Computed values

Task: estimate the hybrid DFT (HSE06) result for NiAs-type CrTe [P63/mmc].
Answer: V/N 24 A^3/atom
Experimentally, it has a volume of 21.31 Å³/atom (diffraction).

Q: What does DFT (PBEsol) give for monoclinic Sr₃CaSe₈ [P2] (uniaxially strained by +0.8% along [001]) (remark: without LO-TO splitting)?
A: The highest Γ-point phonon frequency is 231 cm^-1.

Task: estimate the DFT (r2SCAN) result for orthorhombic AgInAu₂ [Pmm2].
Answer: density of electronic states g(E) within roughly 0.2 eV on either side of the Fermi level 0.317 states/eV per atom and mean Fermi velocity ⟨vF⟩ 10.43 10⁵ m/s

Task: estimate the PET-OMAD-S (machine-learned potential) result for orthorhombic BaIrGe₃ [Fmm2].
Answer: V/N 21 A^3/atom

Task: estimate the PBEsol+SOC result for cubic TaRhCoCu [F4̄3m].
Answer: density of electronic states g(E) within roughly 0.2 eV on either side of the Fermi level 0.302 states/eV per atom and mean Fermi velocity ⟨vF⟩ 3.779 10⁵ m/s

Q: What does AM05 give for tetragonal BaNi₂Sn₂O₇ [I4/mmm] (remark: not the ground state)?
A: The computed VBM–CBM gap is 0.0 eV.

Q: What does hybrid DFT (HSE06) give for monoclinic CaTl₂I₄ [C2/m] (at a pressure of 1 GPa)?
A: The computed VBM–CBM gap is 3.5 eV.

Task: estimate the DFT (PBEsol) result for trigonal barium disilicide (uniaxially strained by +1.2% along [0001]) (remark: without LO-TO splitting).
Answer: highest Γ-point phonon frequency 416 cm^-1
Experiment gives BaSi2 (orthorhombic, Pnma) a highest zone-centre phonon of 486 cm⁻¹ (film, Raman microscopy).